| crystal | space group | case | method | remark | result | observed |
|---|---|---|---|---|---|---|
| Cu | Fm-3m | - | MEAM (force field) | - | volume 12 Å³ per atom | volume = 11.83 Å³/atom (diffraction) |
| RuNi2Cu2 | C2/m | biaxial ε∥ = +1.5%, (100) plane | PBEsol | - | volume 12 Å³ per atom | - |
| ZnAl7 | R-3m | - | PET-MAD-S 1.6 (machine-learned potential) | - | formation energy 0.0 eV per atom | - |
| TiV3O6 | R3 | biaxial ε∥ = +1%, (0001) plane | PBE | doubtful: it includes the strain energy of another functional's geometry | energy relative to the unstrained cell -5.335 meV/atom | - |
| Sr2NCl | R-3m | (0001) plane strained biaxially by +2%, remaining dimensions unchanged | r2SCAN | - | calculated band gap 2.2 eV | - |
| Hf2TiC3 | Immm | - | PET-OMAD-S (machine-learned potential) | - | bulk modulus 230 GPa | - |
| Na6O2BrI | P4/mmm | - | MACE-MPA-0 (machine-learned potential) | - | volume 21 Å³ per atom | - |
| CdPb3STe3 | Pmm2 | - | r2SCAN+rVV10 | - | hole mass (harmonic mean over directions) 0.529 m_e | - |